Simulation summary

ZrTiAs (zirconium titanium arsenide) (I4/mmm, No. 139), pressurized to 15 GPa by DFT (PBEsol) => volume per atom 15.8 A^3/atom
YScGe<sub>2</sub> (yttrium scandium germanide) (Amm2, No. 38) by DFT-LDA => volume per atom 19.8 A^3/atom
SrCaBr<sub>2</sub> (strontium calcium bromide) (R-3m, No. 166), +3% strain applied along the [1-100] axis by DFT (PBEsol) => softest optical mode frequency at q = 0 (negative if unstable) 33.21 cm^-1
intermetallic Ni<sub>2</sub>AuAg<sub>3</sub> (P4/mmm, No. 123) by DFT (PBEsol) (remark: without LO-TO splitting) => highest optical phonon frequency at Γ 233 cm^-1
orthorhombic Cs2PtCl2Br2 (Pmm2) by LAK => enthalpy of formation -1.63 eV per atom
AlB2-type zirconium diboride by vdW-DF-cx => softest optical mode frequency at q = 0 (negative if unstable) 456.7 cm^-1
Ir5Al4Ge (P4/mmm), +2% uniaxial strain along [110], other dimensions held by DFT (PBEsol) => softest optical mode frequency at q = 0 (negative if unstable) 24.51 cm^-1
CaAl2O4 (P6322) by MS2 => volume per atom 13.3 A^3/atom; vs measured: CaAl2O4 (P21/c): volume = 12.73 Å³/atom (diffraction)
In<sub>2</sub>Al<sub>5</sub>As<sub>5</sub>Sb<sub>2</sub> (R3m, No. 160) by PET-MAD-S 1.6 (machine-learned potential) => C44 26.54 GPa, ν<sub>H</sub> 0.278, Vickers hardness predicted by an empirical model 4.619 GPa, polycrystalline longitudinal sound velocity 4.736 km/s, transverse wave speed c<sub>T</sub> in a polycrystalline solid 2.624 km/s, Θ<sub>D</sub> (elastic) 292.9 K
ZnMoN<sub>2</sub> (zinc molybdenum nitride) (P6<sub>3</sub>/mmc, No. 194) by DFT-LDA => bulk modulus 296 GPa
K4ZnBiSb (R3m) by r2SCAN+D3(BJ) => highest Gamma-point phonon wavenumber of the calculated cell 276.2 cm^-1
La2AsSb (P4/mmm) by HSE06 hybrid DFT => volume per atom 32.3 A^3/atom
Ba<sub>4</sub>InGa<sub>5</sub>Si<sub>2</sub> (barium indium gallium silicide) (Imm2, No. 44) by optB88-vdW => enthalpy of formation -0.55 eV per atom
BeHg<sub>2</sub>Se<sub>2</sub>Te (Imm2, No. 44) by DFT (PBEsol) => bulk modulus 54 GPa
intermetallic BaPt<sub>2</sub>Ga<sub>2</sub> (I4/mmm, No. 139), in the unit cell of BaAu<sub>2</sub>Ga<sub>2</sub> by HSEsol => theoretical VBM–CBM gap 0.00 eV
OsHBr6 (C2/m) by PET-OMat-S+D3(BJ) (machine-learned potential) => enthalpy of formation -0.41 eV per atom
TaMo5 (P2/m), +2% uniaxial strain along [100] by WC => volume per atom 15.9 A^3/atom
intermetallic Hf<sub>3</sub>TiPb<sub>2</sub> (Fmm2, No. 42) by HSE06 hybrid DFT => enthalpy of formation 0.01 eV per atom
BaLaZn<sub>2</sub>Si<sub>2</sub> (barium lanthanum zinc silicide) (P-3m1, No. 164), (0001) plane strained biaxially by -2% by MS1 => theoretical VBM–CBM gap 0.00 eV
intermetallic Zr<sub>3</sub>Rh<sub>2</sub>PdAl<sub>3</sub> (P-62m, No. 189) by OFR2 => volume per atom 17.1 A^3/atom
Ba<sub>2</sub>Sc<sub>2</sub>O<sub>5</sub> (barium scandium oxide) (C2/m, No. 12) by revM06 => theoretical VBM–CBM gap 6.90 eV
RbKPb<sub>2</sub>S<sub>3</sub> (rubidium potassium lead sulfide) (Cm, No. 8) by r2SCAN+SOC => electron band mass 0.52 m0
intermetallic Ag<sub>4</sub>Cu (Fmmm, No. 69) by DFT (PBEsol) => theoretical VBM–CBM gap 0.00 eV
InAl<sub>2</sub>P<sub>2</sub>As (I-4m2, No. 119), -3.6% strain applied along the [110] axis by r2SCAN meta-GGA => average Poisson strain 1.265 %